DFT results

Formula & Symmetry & System & Theory & Mean atomic volume [Å³/atom] & lab value \\
\hline
Al3Ga3AsP5 & P1 & at 2 GPa & GFN1-xTB (tight binding) & 21.4 & - \\
SnHfS4 & P3m1 & - & rev-vdW-DF2 & 22.7 & - \\
L10 PtCo & - & - & PET-OMat-S (machine-learned potential) & 13.4 & volume 13.34 Å³/atom (diffraction) \\
TiSnO4 & I41md & - & PBE & 11.7 & - \\
C15 Mo2Hf & - & - & PET-OMat-S (machine-learned potential) & 18.1 & volume 17.93 Å³/atom (diffraction) \\
Al9Pt2 & P21/c & +0.75% biaxial strain in the (001) plane & PBEsol & 16.4 & - \\
211 MAX phase AlZr2C & - & +1% uniaxial strain along [0001] & PBEsol & 17.1 & - \\
Ca2SiCO6 & R32 & - & SevenNet-l3i5+D3(BJ) (machine-learned potential) & 13.1 & - \\